Simulation summary

[optB88-vdW] Ta2Pb [#139]: elastic Debye temperature θ_D = 255.8 K
[AM05] MnPd2Pb [#225], (001) plane strained biaxially by +2.4% (remark: doubtful): E(ε) − E(0) = 2.712 meV per atom
[RPA@r2SCAN] TaNi [#129]: heat of formation = -0.22 eV per atom
[r²SCAN] K2AcAlSe4 [#10]: heat of formation = -1.51 eV per atom
[MS-PBEl] NaLiCdTiO4 [I-4]: hole effective mass (harmonic mean over directions) = 2.955 m_0
[r²SCAN] Mg2SSe [I-42d]: heat of formation = -1.56 eV per atom
[vdW-DF3-opt1] ordered CdGeP1.5As0.5 [#5] (remark: doubtful: it includes the strain energy of another functional's geometry): heat of formation = -0.08 eV per atom
[GGA-PBEsol] BeZn4S5 [#160]: lowest optical phonon frequency at Γ (imaginary shown as negative) = 51.37 cm-1, mean high-frequency relative permittivity = 5.932, mean κ_lat (T = 300 K) = 21.13 W/m-K, 300 K lattice thermal conductivity (LTC) transverse to the c axis = 22.83 W/m-K, average lattice thermal conductivity of the isotopically pure crystal at 300 K = 22.71 W/m-K, long-wavelength refractive index n_∞ averaged over polarisation directions = 2.436
[HSE] MoPt3Cu2 [#123]: calculated band gap = 0.00 eV
[PBEsol+SOC] Sc2CrAuC [#123], external pressure of 4 GPa: N(E) within ~0.2 eV of E_F = 0.680 states/eV per atom, highest spin magnetic moment among all atomic sites = 1.868 μ_B, magnitude of the largest atomic orbital magnetic moment = 0.025 μ_B
[optB88-vdW] GeBi2Te4 [#160]: V/N = 34.2 Å³ per atom; vs expt.: GeBi2Te4 (R-3m): volume 29.61 Å³/atom (diffraction)
[GGA-PBEsol] molybdic oxide [#173], (10-10) plane strained biaxially by -1.2%: lowest optical phonon frequency at Γ (imaginary shown as negative) = 155.9 cm-1, mean high-frequency relative permittivity = 6.746, long-wavelength refractive index n_∞ averaged over polarisation directions = 2.597; vs expt.: unstrained MoO3 (Pnma): electronic permittivity 5 (300 K, average over directions), refractive index 2.3
[r²SCAN] TlGaAlP3 [#156]: electron effective mass = 0.10 m_0
[WC] Cu2ZrP2 [#164]: N(E) within ~0.2 eV of E_F = 0.148 states/eV per atom
[r2SCAN-L] titanium arsenide [#194], external pressure of 7.5 GPa: N(E) within ~0.2 eV of E_F = 0.453 states/eV per atom
[revTPSS] Mg2Cd4SeSTe4 [#8] (remark: doubtful: it includes the strain energy of another functional's geometry): heat of formation = -0.63 eV per atom
[r²SCAN] ZnY2 [P4/mmm]: N(E) within ~0.2 eV of E_F = 1.132 states/eV per atom, Drude ħω_p (rms average over x, y and z) = 2.465 eV, in-plane Drude plasma frequency = 2.685 eV, c-axis Drude plasma frequency = 1.952 eV, direction-averaged ρλ = 22.34 10⁻¹⁶ Ω m², basal-plane resistivity scaling figure of merit (ρ_0λ) = 19.47 10⁻¹⁶ Ω m²
[GFN1-xTB (tight binding)] GaAl2P3 [#44]: V/N = 21.7 Å³ per atom
[GGA-PBEsol] K2MgH3F [Immm], at 4.5 GPa: lowest optical phonon frequency at Γ (imaginary shown as negative) = 123.5 cm-1, mean high-frequency relative permittivity = 2.934, long-wavelength refractive index n_∞ averaged over polarisation directions = 1.713
[HSE] NaKAuP [#40]: calculated smallest direct gap = 1.498 eV, hole effective mass (harmonic mean over directions) = 0.713 m_0
[HSE] ordered TiCuSiAs0.5P0.5 [#99] (remark: without LO-TO splitting): highest Γ-point phonon frequency = 383 cm-1
[r²SCAN] Al5N2P2Sb [#160], uniaxially strained by +2.25% along [11-20], zero transverse strain: E(ε) − E(0) = 2.586 meV per atom, tension-positive uniaxial stress = 2.382 GPa
[PET-OMat-S (machine-learned potential)] ordered HgS0.25Te0.75 [#8], in the Cd4STe3 lattice (remark: without LO-TO splitting): highest Γ-point phonon frequency = 231 cm-1
[r²SCAN] ordered Zr0.5Ti0.5B2 [#71]: N(E) within ~0.2 eV of E_F = 0.113 states/eV per atom, Drude ħω_p (rms average over x, y and z) = 4.074 eV, direction-averaged ρλ = 22.86 10⁻¹⁶ Ω m²
[r²SCAN] Sc3RuGaAl2Ge2 [#38]: heat of formation = -0.84 eV per atom
[DD-r2SCANH] La3H2FCl6 [Cm]: calculated band gap = 7.04 eV
[HSE] FeCoB2 [#44] (remark: doubtful: a missing or small moment may come from starting with too little spin, or none): N(E) within ~0.2 eV of E_F = 0.186 states/eV per atom, mean Fermi velocity ⟨v_F⟩ = 5.224 10⁵ m/s
[PET-OMAD-S (machine-learned potential)] Ta2Si [I4/mcm], -1.2% biaxial strain in the (110) plane: lowest optical phonon frequency at Γ (imaginary shown as negative) = 99.12 cm-1
[HSE] Pt2SnSiS2 [P21] (remark: doubtful: it includes the strain energy of another functional's geometry): E_mix (ref. PtSiS and PtSnS, both Pca21) = 48.12 meV per atom
[PET-OMat-S (machine-learned potential)] V2Fe3Al [#123]: lowest optical phonon frequency at Γ (imaginary shown as negative) = 136.5 cm-1
[GGA-PBEsol] ordered Mg0.5Cd0.5Te [#115], (001) plane strained biaxially by -1.5%: calculated smallest direct gap = 1.424 eV
[SevenNet-l3i5 (machine-learned potential)] zinc telluride [#87]: heat of formation = -0.36 eV per atom; vs expt.: ZnTe (zincblende (B3), F-43m): formation enthalpy -120 kJ/mol (298 K)